rock-salt BaS (Fm-3m), +1.5% biaxial strain in the (001) plane, other dimensions held
functional: r2SCAN
computed bandgap: 2.5 eV
measured: unstrained BaS (Fm-3m): band gap = 3.88 eV

BiTl2K (Fm-3m, #225)
functional: WC+SOC
computed bandgap: 0.0 eV

MnP-type PtGe (Pnma)
functional: LDA
longest center-to-vertex distance in the Pt coordination polyhedron: 2.954 Å

Pb3CdTe4 (I4/mmm)
functional: LDA
D(E) averaged from about 0.4 eV below to about 0.4 eV above EF: 0.229 states/eV per atom
E − E(Imma ordering): 2.462 meV atom⁻¹

Sc7Cl10 (C2/m)
functional: SevenNet-l3i5 (machine-learned potential)
cell volume per atom: 26 Å³ per atom
measured: volume = 23.71 Å³/atom (diffraction)

In6P5As (Pm, #6)
functional: HSE06
computed bandgap: 1.3 eV

NiPdFeMn (P4mm, #99), +2.25% shear strain between [100] and [001]
functional: LDA
D(E) averaged from about 0.2 eV below to about 0.2 eV above EF: 0.821 states/eV per atom
average electron speed at the Fermi level: 3.157 10⁵ m/s
spin polarisation near the Fermi level: -46.17 %
maximum atom-resolved spin moment: 3.443 Bohr magnetons

Ge5Si (Imm2, #44), -0.75% biaxial strain in the (001) plane
functional: r2SCAN
remark: without LO-TO splitting
highest Γ-point phonon frequency: 400 cm^-1

AlVC2 (P3m1), -1% uniaxial strain along [0001]
functional: PBEsol
magnetic moment: 0.0 μB per atom

CaCu5-type Co5La (P6/mmm, #191), at 12 GPa
functional: r2SCAN
magnetic moment: 1.2 μB per atom
measured: Co5La (P6/mmm) at ambient pressure: saturation moment per atom = 1.22 μB

Ni3Co3Fe2 (P-4m2, #115)
functional: SevenNet-0 (machine-learned potential)
softest optical mode frequency at q = 0 (negative if unstable): 110.6 cm^-1

rutile hafnium oxide
functional: PBEsol
formation energy per atom: -3.5 eV atom⁻¹
measured: HfO2 (monoclinic, P21/c): formation enthalpy = -1144.7 kJ/mol (298 K)

PtIrTa5Nb (Pmm2, #25)
functional: revPBE
D(E) averaged from about 0.2 eV below to about 0.2 eV above EF: 0.728 states/eV per atom

Ge8Si7C (Cm, #8), -2.4% uniaxial strain along [001]
functional: PET-OMat-S (machine-learned potential)
strain energy: 5.164 meV atom⁻¹
tension-positive uniaxial stress: -3.297 GPa

half-Heusler AuLiSb, +1.5% uniaxial strain along [110]
functional: PBE
cell volume per atom: 22 Å³ per atom

yttrium fluoride (Pm-3m, #221)
functional: CHGNet 0.3.0+D3(BJ) (machine-learned potential)
cell volume per atom: 21 Å³ per atom
measured: YF3 (Pnma): volume = 11.96 Å³/atom (diffraction)

Bi2Au3 (P-3m1, #164)
functional: PBE+D3(BJ)
D(E) averaged from about 0.2 eV below to about 0.2 eV above EF: 0.495 states/eV per atom

PtLa2O4 (I4/mmm, #139)
functional: MACE-MPA-0 (machine-learned potential)
cell volume per atom: 15 Å³ per atom

Ni3Cu2Al5 (P4/mmm), -3% uniaxial strain along [110]
functional: PBE
a-axis lattice constant: 2.856 Å
cell parameter along the c axis: 15.25 Å
D_calc: 5.849 g/cc
mean nearest-neighbor separation: 2.487 Å
shortest Cu–neighbor distance in the first coordination shell: 2.566 Å
longest center-to-vertex distance in the Cu coordination polyhedron: 3.074 Å

ordered InP0.5Sb0.5 (P3m1, #156)
functional: SevenNet-l3i5 (machine-learned potential)
remark: without LO-TO splitting
highest Γ-point phonon frequency: 298 cm^-1

CoPt2Si6 (Immm)
functional: PBE
electronic density of states at the Fermi level N(EF): 0.155 states/eV per atom

PbAgGd (P6_3/mmc, #194)
functional: PET-OMat-S (machine-learned potential)
softest optical mode frequency at q = 0 (negative if unstable): -65.87 cm^-1

HgCd5Se6 (P3m1, #156)
functional: PET-OMat-S (machine-learned potential)
formation energy per atom: -0.6 eV atom⁻¹

ordered Si0.5Sn0.5 (Fm-3m, #225)
functional: LDA
formation energy per atom: 0.3 eV atom⁻¹